Simulation summary

According to mBEEF, MgBa$_4$Te$_5$ [R$\bar{3}$m] has a calculated smallest direct gap of 2.552 eV.

At the DFT (LDA) level, PbIn4P4Se [R3m] shows a calculated smallest direct gap of 0.307 eV.

According to vdW-DF-cx, CsCdTlF4 [I4mm] has a calculated smallest direct gap of 4.396 eV.

At the DFT (PBEsol) level, K$_2$CsBr$_3$ [I4/mmm] shows a calculated smallest direct gap of 4.208 eV.

According to DD-RSH-CAM, HfO$_2$ (hafnium oxide) [Pca2$_1$] (-3% uniaxial strain along [010], other dimensions held) has a calculated smallest direct gap of 7.202 eV. In experiments on unstrained HfO2 (monoclinic, P21/c), the smallest direct gap is 5.61 eV (powder, 300 K, diffuse reflectance).

At the GAM level, AlTlCu$_2$SeS$_3$ [P1] shows a calculated smallest direct gap of 0.237 eV.

At the TASK level, Y$_2$Cs$_2$S$_3$Te [P3m1] (-1.5% biaxial strain in the (0001) plane) shows a calculated smallest direct gap of 2.857 eV.

At the DD-r²SCANH level, MgCrO4 [Cmcm] (on the lattice of MgMoO4) shows a calculated smallest direct gap of 4.750 eV.